Simulation summary

compound, symmetry, method, remark, highest zone-center phonon frequency [cm-1], measured
RbBeNbO4, P2_1, r2SCAN meta-GGA, without LO-TO splitting, 938, -
Nd14Ti15O39S12, Cmm2, r2SCAN meta-GGA, without LO-TO splitting, 1032, -
K2PtS2, Immm, r2SCAN meta-GGA, without LO-TO splitting, 351, -
Na2CdSnS4, Pc, r2SCAN meta-GGA, without LO-TO splitting, 364, -
KSeCN, Pbcm, r2SCAN+rVV10, without LO-TO splitting, 2074, "KSeCN (P21/c): highest zone-centre phonon = 2074 cm⁻¹ (powder, Raman)"
KAuSe, Pmma, r2SCAN+rVV10, without LO-TO splitting, 243, -
Mg2B24C, P-4n2, r2SCAN meta-GGA, without LO-TO splitting, 1121, -
Ba2SrI6, Immm, r2SCAN+rVV10, without LO-TO splitting, 98, -